Computed values

Experiment gives unstrained ZnS (F-43m) a volume of 19.78 Å³/atom (diffraction). We ran LDA on zinc-blende ZnS in F4̄3m ((001) biaxial strain, ε = +1.6%) and found that its mean atomic volume is 18.9 Å^3/atom.
When La₂O₂Se in P3̄m1 (uniaxial [0001] strain of +2.25%) is calculated with PET-MAD-S 1.6 (machine-learned potential), the total energy per atom referenced to zero strain is 3.205 meV/atom and the uniaxial tensile stress (negative in compression) is 2.399 GPa.
When Heusler YPd₂In is calculated with r²SCAN (remark: doubtful: it includes the strain energy of another functional's geometry), the heat of formation is -0.87 eV per atom.
We ran PET-OMat-S (machine-learned potential) on InGa2PAs2 in I-4m2 (remark: without LO-TO splitting) and found that its highest Γ-point phonon frequency is 321 cm-1.